Computed values

Cu₂Sc₂SO₃ in Cm; r2SCAN (remark: doubtful); electron effective mass m*: 1.00 m_e
BaLaS₂ in C2/m; HSE06; mean atomic volume: 28.3 Å³/atom
SnGeSeTe in R3m, +3% (0001) biaxial strain; HSE06; computed lowest direct band-gap energy E_dir: 0.719 eV
RbKH₂ in R3m; r2SCAN; lowest optical phonon frequency at Γ (imaginary shown as negative): 62.09 cm-1; mean high-frequency relative permittivity: 2.633; orientationally averaged refractive index in the long-wavelength limit: 1.623; optical birefringence (extraordinary minus ordinary): 0.013
NiAuAgIn in I-4m2; r2SCAN+rVV10; DOS near E_F (about ±0.2 eV): 0.450 states/eV per atom; mean Fermi velocity ⟨v_F⟩: 7.207 10⁵ m/s
TaRuIrAl in Pmmm; PBEsol; DOS near E_F (about ±0.2 eV): 0.470 states/eV per atom; mean Fermi velocity ⟨v_F⟩: 4.945 10⁵ m/s; Hill-averaged shear modulus G_H: 103.5 GPa; Hill-averaged Young's modulus: 274.3 GPa; Poisson's ratio ν_H in the Hill approximation: 0.324; longitudinal wave velocity of the polycrystalline aggregate: 5.294 km s⁻¹
Mg₂Cd₃S₅ in R3m, +1.5% (0001) biaxial strain; AM05; strain energy E_s: 3.349 meV atom⁻¹; avg. in-plane stress (+ = tension): 1.444 GPa
Mg₅HgO₆ in P2/m; PBEsol; shear sound speed (polycrystalline): 3.747 km s⁻¹; Debye temperature Θ_D from the average sound velocity: 571.7 K
VTaMoRu in P4mm; HSE06 (remark: doubtful: it includes the strain energy of another functional's geometry); formation enthalpy: -0.40 eV/atom
Ti₄IrZn₃ in P4/mmm; r2SCAN+SOC; formation enthalpy: -0.41 eV/atom
AgIn₃As₂S₂ in P4̄m2, at 1.5 GPa; LDA (remark: without LO-TO splitting); ω_max(Γ): 300 cm-1
CoBiS in Pmn2₁, +1.5% (010) biaxial strain; PBEsol (remark: without LO-TO splitting); ω_max(Γ): 328 cm-1
Ga3AlSb4 in Amm2, +1.2% uniaxial strain along [001]; HSE06; computed lowest direct band-gap energy E_dir: 0.825 eV; strain energy E_s: 0.846 meV atom⁻¹; longitudinal stress in uniaxial tension (+) or compression (−): 0.784 GPa
calcium carbonate in Imm2; BEEF-vdW; formation enthalpy: -2.30 eV/atom [experimental value: CaCO3 (phase not stated): formation enthalpy = -1207.1 kJ/mol (298 K, polymorph not named, listed separately from calcite)]
lead metastannate in C2/m; SOGGA11-X; computed bandgap: 4.59 eV [experimental value: PbSnO3 (Fd-3m): band gap = 2.8 eV (powder, UV-vis diffuse reflectance)]
B₂NP in Pmn2₁; r2SCAN; lowest optical phonon frequency at Γ (imaginary shown as negative): 234.5 cm-1; directionally averaged lattice thermal conductivity κ_L at 300 K: 48.24 W/mK; average κ_L at 300 K (isotopically pure): 50.57 W/mK
Cu2InGaTe4 in I-4, +1.5% biaxial strain in the (110) plane; HSE06; computed bandgap: 1.04 eV [experimental value: Cu2InGaTe4 (alloy, I-42d): band gap = 1.27 eV (film, optical absorption)]
Ni₂GaSi in P6₃/mmc, with the lattice vectors of Ni₂GaAl; HSE06; computed bandgap: 0.00 eV
hexagonal iron germanide, uniaxial strain ε = -2.4% along [11̄00]; PBEsol; total magnetic moment per atom: 0.64 μB per atom [experimental value: unstrained FeGe (B20, P213): saturation moment per atom = 0.5 μB (bulk, field-saturated helimagnet)]
Ba₄CdTe₅ in I4/mmm, with the lattice vectors of Ba₄SrTe₅; PET-OMat-S (machine-learned potential); lowest optical phonon frequency at Γ (imaginary shown as negative): -84.23 cm-1
AuCuGa2Te2Se2 in C2; WC (remark: doubtful: it includes the strain energy of another functional's geometry); enthalpy of mixing ΔH_mix from the I4̄2m end members AuCuGa₂Te₄ and AuCuGa₂Se₄: 10.62 meV atom⁻¹
BaAg2PtSi in I4mm; PET-OMAD-S (machine-learned potential); elastic modulus C44: 38.51 GPa; Poisson's ratio ν_H in the Hill approximation: 0.337; longitudinal wave velocity of the polycrystalline aggregate: 3.637 km s⁻¹; shear sound speed (polycrystalline): 1.802 km s⁻¹; Debye temperature Θ_D from the average sound velocity: 217.6 K
Hg₂Ga₂Se₃Te in R3m, with the lattice vectors of In₂Ga₂Se₃Te; r2SCAN+D3(BJ); mean distance to the closest neighbouring atom: 2.524 Å; mean distance between the mercury site and the 4 closest atoms: 2.625 Å
In₂Al₃GaAs₄P₂ in Cm; PBEsol; reciprocal of the direction-averaged inverse hole effective mass: 0.158 m_e; Hill-averaged shear modulus G_H: 36.38 GPa; Hill-averaged Young's modulus: 92.88 GPa; maximum phonon frequency at Γ (simulation cell): 381.8 cm-1; enthalpy of mixing ΔH_mix from the P3m1 end members InAl₂As₂P and InGa₂As₂P: -2.480 meV atom⁻¹; Poisson's ratio ν_H in the Hill approximation: 0.277